| formula | space group | system | experimental value | method | remark | result |
|---|---|---|---|---|---|---|
| rhombohedral Cd3Hg2S5 | R3m | -2% [0001] uniaxial strain | - | SevenNet-l3i5+D3(BJ) (machine-learned potential) | - | min. optical phonon freq. at Γ (imag. as negative) 18.70 1/cm |
| monoclinic Mg2Si2PSbAs2 | C2 | under biaxial strain of -3% in the (001) plane | - | HSE06 | - | calculated E_gap 1.41 eV |
| orthorhombic BeHg2Se3 | Cmc21 | - | - | r2SCAN | - | cell volume per atom 24.5 A^3/atom |
| Ir4Tl4AlB | C2/m | - | - | PET-OMAD-S (machine-learned potential) | - | cell volume per atom 17.3 A^3/atom |
| tetragonal FeCoNi2 | P4/mmm | - | - | PET-OMat-S (machine-learned potential) | - | cell volume per atom 11.0 A^3/atom |
| tetragonal Ba2Sr2P2O | I4/mmm | - | - | SevenNet-0+D3(BJ) (machine-learned potential) | without LO-TO splitting | top zone-centre optical mode 297 1/cm |
| cubic Fr2MoCuI6 | Fm-3m | - | - | HSE06 | not the ground state | calculated E_gap 1.44 eV |
| trigonal ZrSn2S5Se | P3m1 | - | - | mTASK | - | average electron effective mass 0.61 m0 |
| tetragonal BaRuAs | P4/nmm | under biaxial strain of +1% in the (001) plane | - | WC | doubtful: it relaxed to a cell whose proportions differ from the given one's by over 8% | density of states N(E) averaged over approximately EF ± 0.2 eV 0.771 states/eV per atom; energy relative to the unstrained structure 1.897 meV per atom; mean biaxial stress (tension positive) 0.998 GPa |
| Sc2AuZn | P4/mmm | - | - | MACE-MPA-0 (machine-learned potential) | - | min. optical phonon freq. at Γ (imag. as negative) 16.61 1/cm |
| CdZnIn4O8 | R3m | +1.6% biaxial strain in the (0001) plane, other dimensions held | - | r2SCAN | without LO-TO splitting | top zone-centre optical mode 605 1/cm |
| tetragonal MgZnGeSiP4 | I-4 | - | - | PBEsol | - | cell volume per atom 20.3 A^3/atom |
| orthorhombic Cu2In | Cmcm | - | Cu2In (η, P63/mmc): formation enthalpy = -24 kJ/mol, or -0.0829 eV/atom | optB88-vdW | - | ΔEf 0.07 eV per atom |
| rhombohedral Mg2Zn3S2Te3 | R3m | - | - | PBEsol | doubtful | mean electronic dielectric constant ε∞ 6.862; polarization-averaged long-wavelength refractive index 2.619 |
| Ag2SiSn | P4/mmm | - | - | r2SCAN+SOC | - | ΔEf 0.36 eV per atom |
| Ti2MoAlN2 | Imm2 | at 16 GPa | - | PET-MAD-S 1.6 (machine-learned potential) | - | cell volume per atom 11.1 A^3/atom |
| rhombohedral MgCaO2 | R-3m | under biaxial strain of -0.8% in the (0001) plane | - | LDA | - | cell volume per atom 11.0 A^3/atom |
| A-type lutetium sesquioxide | P-3m1 | - | Lu2O3 (I213): volume = 13.94 Å³/atom (diffraction) | SevenNet-l3i5 (machine-learned potential) | - | cell volume per atom 12.7 A^3/atom |
| trigonal MgScCuP2 | P3m1 | - | - | PBEsol | - | calculated E_gap 0.00 eV |
| tetragonal ScNi2Si2 | I4/mmm | - | - | HSE06 | - | min. optical phonon freq. at Γ (imag. as negative) 165.0 1/cm |
| CdAs2 | I4122 | - | - | PBEsol+D3 | - | cell volume per atom 23.8 A^3/atom |
| hexagonal LuIr | P63/mmc | - | LuIr (Pm-3m): volume = 18.50 Å³/atom (diffraction) | AM05 | - | cell volume per atom 21.2 A^3/atom |
| hexagonal Cr2AlB | P63/mmc | -0.8% [11-20] uniaxial strain | - | SevenNet-0 (machine-learned potential) | - | cell volume per atom 10.9 A^3/atom |
| MgCuAl | Imma | at 10 GPa | - | PBEsol | - | min. optical phonon freq. at Γ (imag. as negative) 109.7 1/cm |